DFT results

* ThOs2Sn (Fm-3m, No. 225): DFT-r2SCAN volume 20 Å³ per atom
* FePd3 (P63/mmc, No. 194), transition: Curie: PBE linear response, mean field mean-field Curie temperature from linear-response theory 645 K
* CuCrZrSe4 (P4122, No. 91): r2SCAN+rVV10 formation enthalpy -1.0 eV atom⁻¹
* TlNi2Se2 (I4/mmm, No. 139): r2SCAN+rVV10 bulk modulus K 53 GPa
* NbIrSi (F-43m, No. 216): r2SCAN+rVV10 shear modulus 93 GPa, E-modulus 245 GPa
* AgYSe2 (P-3m1, No. 164): DFT-PBEsol density 6.43 g/cm^3; vs experiment: AgYSe2 (orthorhombic, AgErSe2 type, P212121): density 5.79 g/cm³ (X-ray density)
* CdAs2 (I4122, No. 98): DFT-HSE06 theoretical minimum direct energy gap 1.50 eV
* Cu2CdO2 (P41212, No. 92): DFT-HSE06 theoretical band gap 1.4 eV
* BaPb2F6 (I4/mmm, No. 139): DFT-r2SCAN net spin moment 0.0 μB per atom
* BaAu2SnS4 (C2221, No. 20): mBJ theoretical mBJ band gap indirectness (E_dir − E_g) 0.15 eV
* Cs2HgPtF6 (Fm-3m, No. 225): DFT-r2SCAN volume 22 Å³ per atom
* γ-LiBO2: PBE0 theoretical band gap 10.0 eV; vs experiment: LiBO2 (P21/c): optical gap 7.56 eV (vacuum-UV transmission cutoff)
* GdS (Fm-3m, No. 225): r2SCAN+rVV10 maximum local moment m_max 7.03 μB, saturation magnetization 0.00 T, absolute DOS spin polarization at E_F 0.0 %, energy of the lowest non-ferromagnetic order relative to the ferromagnetic state -51 meV per magnetic atom
* LaCe2I2Br5 (I4/mmm, No. 139): DFT-HSE06 theoretical minimum direct energy gap 0.51 eV, density 5.46 g/cm^3
* TaV2Al3B3 (Cmcm, No. 63): DFT-PBE net spin moment 0.0 μB per atom
* Cs2RhH5 (Fmm2, No. 42): DFT-r2SCAN volume 23 Å³ per atom
* PuCrH9 (P-6m2, No. 187): DFT-r2SCAN volume 7 Å³ per atom
* Ca2PdWO6 (P21/c): DFT-r2SCAN volume 12 Å³ per atom
* LuUO4 (I41/amd, No. 141): DFT-r2SCAN volume 12 Å³ per atom
* Cu2ZnO4 (I41/amd): DFT-r2SCAN formation enthalpy -0.9 eV atom⁻¹
* Ni2CoGe (I4/mmm, No. 139): DFT-r2SCAN theoretical band gap 0.0 eV
* ThHfPt2 (P21/m, No. 11), treated as non-magnetic: DFT-r2SCAN volume 22 Å³ per atom
* La3CuSnS7 (P63, No. 173): DFT-r2SCAN density 4.82 g/cm^3, energy above the lowest-energy combination of other phases -38 meV per atom, E_coh 5.09 eV atom⁻¹; vs experiment: density 4.922 g/cm³ (hexagonal, calculated from X-ray cell)
* MgF2·4H2O (C2/m, No. 12): G0W0@r2SCAN min. E_g^dir (G0W0, r2SCAN start) 10.32 eV, E_g,dir − E_g (G0W0 on r2SCAN) 0.00 eV
* beta-SnF2: vdW-DF-cx formation enthalpy -2.3 eV atom⁻¹; vs experiment: SnF2 (C2/c): formation enthalpy -672.1 kJ/mol (at 298 K, by solution calorimetry)
* NbMnB (P-62m, No. 189): DFT-r2SCAN formation enthalpy -0.5 eV atom⁻¹
* Si2N3H (Cmc21, No. 36): DFT-HSE06 theoretical band gap 6.6 eV
* TlMnBr3 (Pnma, No. 62): r2SCAN+U volume 30 Å³ per atom
* Sr2CdWO6 (R-3): DFT-HSE06 theoretical minimum direct energy gap 4.76 eV
* Ni2O(SO4) (I41/amd, No. 141): PBE+U formation enthalpy -1.4 eV atom⁻¹
* NaY(CO3)2 (I222, No. 23): DFT-r2SCAN volume 16 Å³ per atom
* Na2CrMoO4 (P2/m, No. 10): r2SCAN+U net spin moment 0.0 μB per atom